With r2SCAN, we obtain for PtNiSi [F-43m, no. 216] a mean density of states in a window of roughly ±0.2 eV centred on EF of 0.569 states/eV per atom and an average electron speed at the Fermi level of 7.143 10⁵ m/s.
Calculations on Cr3GeO8 [Pmmm, no. 47] (on the lattice of Cr3SiO8) with MS2 yield a mean density of states in a window of roughly ±0.4 eV centred on EF of 0.219 states/eV per atom, a spin polarization near the Fermi level of 99.93 % and a largest on-site spin moment of 2.182 μB.
Calculations on Ga2AlAs3 [Imm2] (-1.6% biaxial strain in the (001) plane) with PBEsol yield a lowest ω_opt(Γ) (< 0 if imaginary) of 71.89 cm⁻¹.
Calculations on CoSe [P63/mmc, no. 194] with PBEsol yield a mean density of states in a window of roughly ±0.2 eV centred on EF of 0.921 states/eV per atom and an average electron speed at the Fermi level of 3.425 10⁵ m/s.
Calculations on hcp Rb with PBE yield a lowest ω_opt(Γ) (< 0 if imaginary) of 19.09 cm⁻¹.
Calculations on SnC [P63mc, no. 186] (at 16 GPa) with LDA (VWN) yield a theoretical min. direct gap of 1.438 eV.
Calculations on Ni3Cu [I4/mmm, no. 139] (-1.5% uniaxial strain along [110]) with MEAM (force field) yield a strain energy of 1.865 meV per atom and a σ_uniaxial (tensile > 0) of -3.689 GPa.
Calculations on Ta2InC [P63/mmc, no. 194] with WC yield a cell volume per atom of 15.4 Å^3/atom.
Calculations on YPbPS [P4/mmm] with RPBE yield a formation enthalpy of -1.06 eV per atom.
With PBE+U, we obtain for Gd2Ag5Al5 [Pmmm, no. 47] a magnetization M of 0.00 μB/atom.
With PET-OMAD-S (machine-learned potential), we obtain for TiNbRu2 [Pmma, no. 51] (-1% biaxial strain in the (001) plane) a cell volume per atom of 14.7 Å^3/atom.
With PBE, we obtain for MnFe2 [Fmmm, no. 69] (-3% biaxial strain in the (001) plane) a cell volume per atom of 10.8 Å^3/atom.
With MACE-MPA-0 (machine-learned potential), we obtain for Hf2VRh [P4/mmm] a cell volume per atom of 17.7 Å^3/atom.
With PBEsol, we obtain for ordered MgTe0.25Se0.75 [P-43m, no. 215] a cell volume per atom of 27.9 Å^3/atom.
Calculations on HfSiO4 [P2, no. 3] (-2.25% uniaxial strain along [010]) with PBEsol yield a cell volume per atom of 18.5 Å^3/atom. In experiments on unstrained HfSiO4 (I41/amd), the volume is 10.73 Å³/atom (diffraction).
With r2SCAN, we obtain for Sc2AlN3 [R3, no. 146] a formation enthalpy of -1.79 eV per atom.